Calculated properties

Q: What does DFT (PBEsol) give for orthorhombic Li<sub>3</sub>NpO<sub>4</sub> (Fmmm, #69)?
A: The average volume per atom is 10.3 Å3/atom.

Task: estimate the HSE06 hybrid DFT result for monoclinic InGaTa<sub>2</sub>O<sub>8</sub> (Cm, #8).
Answer: average volume per atom 13.4 Å3/atom

Task: estimate the PET-OMat-S (machine-learned potential) result for TaAu2Pd (Pmmn).
Answer: average volume per atom 16.9 Å3/atom

Q: What does r2SCAN meta-GGA give for tetragonal CoPt<sub>2</sub>Ni<sub>9</sub> (P4/mmm, #123) (+1.6% uniaxial strain along [100])?
A: The average volume per atom is 11.5 Å3/atom.

Q: What does r2SCAN meta-GGA give for V2CrFe (Fm-3m)?
A: The average volume per atom is 11.8 Å3/atom.

Q: What does HSE06 hybrid DFT give for monoclinic Rb<sub>2</sub>NiPbO<sub>4</sub> (P2/m, #10)?
A: The average volume per atom is 15.0 Å3/atom.

Task: estimate the DFT-LDA result for Ni2In-type SrF<sub>2</sub> (at 3 GPa).
Answer: average volume per atom 12.6 Å3/atom
As measured, SrF2 (Fm-3m) at ambient pressure has a volume of 15.54 Å³/atom (diffraction).

Task: estimate the r2SCAN meta-GGA result for monoclinic Ta<sub>2</sub>NbW<sub>8</sub> (C2/m, #12) (at 3 GPa).
Answer: average volume per atom 16.3 Å3/atom

Q: What does PET-MAD-S 1.6+D3(BJ) (machine-learned potential) give for trigonal TeAsI (P3m1, #156)?
A: The average volume per atom is 32.0 Å3/atom.

Task: estimate the DFT-LDA result for tetragonal ZrCdAl<sub>2</sub> (P4/mmm, #123).
Answer: average volume per atom 17.6 Å3/atom

Q: What does MACE-MPA-0 (machine-learned potential) give for tetragonal Tl<sub>2</sub>MnSnTe<sub>4</sub> (I-42m, #121) (+2% biaxial strain in the (001) plane)?
A: The average volume per atom is 35.4 Å3/atom.
Measurements on unstrained Tl2MnSnTe4 (I-42m) find a volume of 31.72 Å³/atom (175 K, diffraction).

Task: estimate the MACE-MPA-0 (machine-learned potential) result for trigonal ZrCo<sub>2</sub>NiSi<sub>5</sub> (P3m1, #156).
Answer: average volume per atom 14.3 Å3/atom

Task: estimate the HISS result for orthorhombic Ni<sub>3</sub>Sb<sub>2</sub> (Ibam, #72).
Answer: average volume per atom 15.2 Å3/atom

Q: What does DFT (PBEsol) give for orthorhombic Hf<sub>3</sub>TaSiGe (Ama2, #40)?
A: The average volume per atom is 17.8 Å3/atom.

Q: What does DFT (PBEsol) give for trigonal PdAs<sub>2</sub>O<sub>6</sub> (P-31m, #162) (+0.5% biaxial strain in the (10-10) plane)?
A: The average volume per atom is 10.7 Å3/atom.

Q: What does DFT (PBEsol) give for Co8Fe4AlSi3 (Pm-3m)?
A: The average volume per atom is 10.8 Å3/atom.

Q: What does rVV10 give for tetragonal CSe<sub>2</sub> (P4<sub>2</sub>/mnm, #136) (at 2 GPa)?
A: The average volume per atom is 25.2 Å3/atom.

Q: What does r2SCAN meta-GGA give for tetragonal YFeIrSi<sub>2</sub> (I-4m2, #119) (-1% biaxial strain in the (001) plane)?
A: The average volume per atom is 15.5 Å3/atom.

Task: estimate the HSE06 hybrid DFT result for hexagonal WNiP (P-62m, #189) (-3.6% uniaxial strain along [0001]).
Answer: average volume per atom 12.0 Å3/atom

Q: What does DFT (PBEsol) give for Ti4W5 (P-3m1) (-1% biaxial strain in the (10-10) plane)?
A: The average volume per atom is 15.5 Å3/atom.

Task: estimate the HISS result for trigonal InNi<sub>8</sub>CuSn<sub>2</sub> (P3m1, #156).
Answer: average volume per atom 12.6 Å3/atom

Q: What does HSE06+D3(BJ) give for orthorhombic TiSn<sub>4</sub> (Cmmm, #65)?
A: The average volume per atom is 23.7 Å3/atom.

Task: estimate the PET-OMat-S (machine-learned potential) result for monoclinic HfSn<sub>3</sub>O<sub>8</sub> (C2/m, #12).
Answer: average volume per atom 12.7 Å3/atom

Q: What does SevenNet-l3i5 (machine-learned potential) give for rhombohedral Hf<sub>3</sub>Mo<sub>2</sub>C<sub>2</sub>N<sub>3</sub> (R3m, #160) (at 5 GPa)?
A: The average volume per atom is 11.2 Å3/atom.

Q: What does PET-MAD-S 1.6 (machine-learned potential) give for monoclinic C<sub>13</sub>H<sub>11</sub>Br<sub>2</sub>N<sub>2</sub>Sb (Cm, #8)?
A: The average volume per atom is 13.2 Å3/atom.
Experiment gives C13H11Br2N2Sb (Cm) a volume of 12.23 Å³/atom (120 K, diffraction).

Task: estimate the MACE-MPA-0 (machine-learned potential) result for rhombohedral HgS (R3m, #160).
Answer: average volume per atom 27.2 Å3/atom
Experimentally, HgS (F-43m) has a volume of 25.05 Å³/atom (diffraction).

Q: What does PET-OMat-S (machine-learned potential) give for TiRu2RhAl2 (P4mm)?
A: The average volume per atom is 14.0 Å3/atom.

Q: What does PET-OMat-S+D3(BJ) (machine-learned potential) give for rhombohedral Mg<sub>2</sub>Cd<sub>5</sub>S<sub>7</sub> (R3m, #160)?
A: The average volume per atom is 24.3 Å3/atom.

Q: What does GFN1-xTB (tight binding) give for RuO2 (C2/m) (+1% biaxial strain in the (001) plane)?
A: The average volume per atom is 11.3 Å3/atom.
As measured, unstrained RuO2 (P42/mnm) has a volume of 10.46 Å³/atom (diffraction).

Task: estimate the PET-OMat-S (machine-learned potential) result for tetragonal Fe<sub>3</sub>PdNi<sub>12</sub> (P4/mmm, #123).
Answer: average volume per atom 11.3 Å3/atom

Q: What does rVV10 give for triclinic C<sub>3</sub>H<sub>3</sub>N<sub>7</sub>S<sub>3</sub> (P-1, #2) (at 3 GPa) (remark: doubtful: the cell isn't fully relaxed)?
A: The average volume per atom is 11.8 Å3/atom.

Task: estimate the r²SCAN+SOC result for Cu2ZnPbS2Se2 (Fmm2).
Answer: average volume per atom 22.2 Å3/atom